{"formula": "vacancy-ordered double perovskite cesium hafnium iodide", "xc": "PET-MAD-S 1.6+D3(BJ) (machine-learned potential)", "volume [Å³ per atom]": 42.8, "experiment": "volume 43.46 Å³/atom (diffraction)"}